Calculated properties

DFT (r2SCAN) run on Ti3Te (I-4) finished: bulk modulus = 117 GPa
DFT (r2SCAN) run on orthorhombic MnBeB (Pnma) finished: shear elastic modulus = 184 GPa, Young's modulus E = 416 GPa
DFT (r2SCAN) run on orthorhombic Ti3WB6 (Amm2) finished: net magnetization = 0.00 Bohr magnetons per atom
r²SCAN+rVV10 run on tetragonal Pa2VO6 (P4_2/mnm) finished: V_avg (vs. Li, lower cutoff 0.05 V) = 0.36 V, Li storage capacity down to 0.05 V = 528 mAh/g, ΔV/V (Li half-cell, discharged to 0.05 V) = 61 %
r²SCAN+rVV10 run on hexagonal MgCO3 (P6_3/mmc) finished: atomic volume = 11.3 Å^3/atom; vs expt.: MgCO3 (R-3c): volume 9.29 Å³/atom (diffraction)
DFT (r2SCAN) run on LaLuF6 (P21/m) finished: calculated minimum direct band gap = 7.09 eV
hybrid DFT (HSE06) run on rhombohedral CsRbO (R3m) finished: calculated band gap E_g = 2.25 eV
DFT (r2SCAN) run on Cs2NiO3 (Cmcm) finished: E_f = -1.16 eV/atom
DFT (PBE) run on tetragonal Cu2CdGeS4 (I-42m) finished: net magnetization = 0.00 Bohr magnetons per atom
DFT (r2SCAN) run on orthorhombic Th2AlAs (Cmcm) finished: ρ = 8.57 g/cm³, energy above the convex hull of competing phases = 44 meV per atom, E_coh = 5.53 eV/atom, DOS at E_F = 0.67 per eV per atom
DFT (r2SCAN) run on Ru2VGa (P4/mmm) finished: ρ = 10.02 g/cm³, energy above the convex hull of competing phases = 65 meV per atom, E_coh = 5.50 eV/atom, DOS at E_F = 0.471 per eV per atom
DFT (r2SCAN) run on orthorhombic Cs2Ni3S4 (Fmmm) finished: net magnetization = 0.00 Bohr magnetons per atom